Simulation summary

compound	space group	theory	remark	result	expt.
PtCo2Ni	P4/mmm, #123	EAM (force field)	-	C44 91.07 GPa; ν (Hill average) 0.366; longitudinal wave velocity of the polycrystalline aggregate 4.571 km/s; transverse wave speed cT in a polycrystalline solid 2.102 km/s; θD^el 310.4 K	-
Ge	I4/mmm, #139	DFT (LDA)	-	C44 40.45 GPa; ν (Hill average) 0.265; Vickers hardness (empirical model) 5.637 GPa; longitudinal wave velocity of the polycrystalline aggregate 4.785 km/s; transverse wave speed cT in a polycrystalline solid 2.704 km/s; θD^el 312.1 K	Ge (Fd-3m): Poisson's ratio 0.27 (298 K), longitudinal speed of sound 5.41 km/s, transverse speed of sound 3.1 km/s (293 K); Ge (diamond, Fd-3m): Knoop hardness 780 kgf/mm² (300 K), Debye temperature 370 K
VWCN	P3m1, #156	SevenNet-l3i5 (machine-learned potential)	-	C44 130.6 GPa; ν (Hill average) 0.276; longitudinal wave velocity of the polycrystalline aggregate 6.870 km/s; transverse wave speed cT in a polycrystalline solid 3.822 km/s; θD^el 593.5 K	-
Cs4HgNi3F12	R-3m, #166	PET-OMat-S (machine-learned potential)	-	C44 13.06 GPa; ν (Hill average) 0.333; longitudinal wave velocity of the polycrystalline aggregate 3.501 km/s; transverse wave speed cT in a polycrystalline solid 1.753 km/s; θD^el 224.0 K	-
CuInTe2	R-3m, #166	PET-OMat-S (machine-learned potential)	-	C44 29.09 GPa; ν (Hill average) 0.352; longitudinal wave velocity of the polycrystalline aggregate 3.394 km/s; transverse wave speed cT in a polycrystalline solid 1.623 km/s; θD^el 185.3 K	CuInTe2 (I-42d): longitudinal speed of sound 3.52 km/s (at room temperature, by ultrasonic pulse-echo, on a polycrystal), transverse speed of sound 1.853 km/s (polycrystal, 295 K, ultrasonic pulse-echo); CuInTe2 (chalcopyrite, I-42d): Debye temperature 195 K; CuInTe2 (I-42d): Poisson's ratio 0.313
beta-NiAl	-	DFT-PBE	-	C44 117.8 GPa	C44 112.1 GPa (single crystal)
ZrRh3B2	P6/mmm, #191	SevenNet-l3i5 (machine-learned potential)	-	C44 91.22 GPa; ν (Hill average) 0.368; longitudinal wave velocity of the polycrystalline aggregate 5.939 km/s; transverse wave speed cT in a polycrystalline solid 2.712 km/s; θD^el 388.4 K	-
Li5TiNAs2	P4/mmm, #123	MACE-MPA-0 (machine-learned potential)	-	C44 47.19 GPa	-
wurtzite InN	P63mc	DFT-PBE	doubtful	C44 45.51 GPa; ν (Hill average) 0.314; Vickers hardness (empirical model) 7.788 GPa; longitudinal wave velocity of the polycrystalline aggregate 5.345 km/s; transverse wave speed cT in a polycrystalline solid 2.786 km/s; θD^el 367.6 K	Vickers hardness 11.2 GPa, Debye temperature 660 K (calorimetric, fit over narrow temperature range, heat capacity Debye fit); InN (P63mc): C44 55 GPa (film, grazing-incidence inelastic x-ray scattering)
TaMoCo6	P4/mmm	MACE-MPA-0 (machine-learned potential)	-	C44 148.5 GPa; ν (Hill average) 0.274; longitudinal wave velocity of the polycrystalline aggregate 5.957 km/s; transverse wave speed cT in a polycrystalline solid 3.324 km/s; θD^el 482.7 K	-
ZnSnS2	R-3m, #166	PET-OMat-S (machine-learned potential)	-	C44 22.21 GPa; ν (Hill average) 0.391; longitudinal wave velocity of the polycrystalline aggregate 4.157 km/s; transverse wave speed cT in a polycrystalline solid 1.759 km/s; θD^el 215.9 K	-
Mo4S3Te5	P3m1, #156	rVV10	-	C44 15.51 GPa	-
Ga3Al4P4As3	R3m, #160	GFN1-xTB (tight binding)	-	C44 29.91 GPa; ν (Hill average) 0.277; Vickers hardness (empirical model) 5.235 GPa; longitudinal wave velocity of the polycrystalline aggregate 5.601 km/s; transverse wave speed cT in a polycrystalline solid 3.111 km/s; θD^el 367.9 K	-
Mg5S4Se	R3m, #160	MACE-MPA-0 (machine-learned potential)	-	C44 15.70 GPa; ν (Hill average) 0.347; longitudinal wave velocity of the polycrystalline aggregate 5.903 km/s; transverse wave speed cT in a polycrystalline solid 2.857 km/s; θD^el 331.2 K	-
AgPtAu2	P-6m2, #187	EAM (force field)	-	C44 24.80 GPa; ν (Hill average) 0.396; longitudinal wave velocity of the polycrystalline aggregate 3.327 km/s; transverse wave speed cT in a polycrystalline solid 1.379 km/s; θD^el 182.5 K	-
BaNbO2S	P4/mmm	MACE-MPA-0 (machine-learned potential)	-	C44 31.00 GPa; ν (Hill average) 0.296; longitudinal wave velocity of the polycrystalline aggregate 5.781 km/s; transverse wave speed cT in a polycrystalline solid 3.114 km/s; θD^el 399.3 K	-